According to DFT-HSE06, Sr<sub>2</sub>CdO<sub>3</sub> (space group No. 44) (+1.6% equibiaxial strain in (001)) has a theoretical E<sub>g</sub> (direct) of 3.070 eV, an E<sub>strain</sub> of 4.755 meV atom⁻¹ and a mean in-plane stress (negative in compression) of 2.936 GPa.

At the PET-OMat-S (machine-learned potential) level, LaBi<sub>4</sub>AgS<sub>8</sub> (space group No. 160) shows a B<sub>0</sub> of 44 GPa.

According to DFT-r2SCAN, NbCdGa<sub>2</sub> (space group No. 123) has a lowest optical-branch frequency at the BZ center (negative for an imaginary mode) of 118.2 1/cm.

According to DFT (LDA), LaCr2Ge2C (space group P4/mmm) has a N(E) within ~0.4 eV of E<sub>F</sub> of 0.645 states/eV per atom, a spin polarization near the Fermi level of 6.24 % and a maximum local spin moment of 1.687 Bohr magnetons.

At the DFT-HSE06 level, ordered Si<sub>0.5</sub>Ge<sub>0.5</sub> (space group No. 186) shows a theoretical E<sub>g</sub> (direct) of 1.389 eV.

At the DFT (LDA) level, TiRuAl<sub>2</sub> (space group No. 225) (in the TiAgAl<sub>2</sub> lattice) shows a N(E) within ~0.2 eV of E<sub>F</sub> of 1.389 states/eV per atom, an average band velocity magnitude at E<sub>F</sub> of 2.066 10⁵ m/s and a maximum local spin moment of 0.002 Bohr magnetons.

Measurements on ZnIn2S4 (R3m) find a band gap of 2.86 eV (single crystal, optical absorption at room temperature). According to r2SCAN+D3(BJ), rhombohedral ZnIn<sub>2</sub>S<sub>4</sub> has a theoretical band gap E<sub>g</sub> of 0.59 eV.

According to DFT-HSE06, BaRu<sub>2</sub>Sn (space group No. 166) has a magnetic moment of 0.38 μB/atom.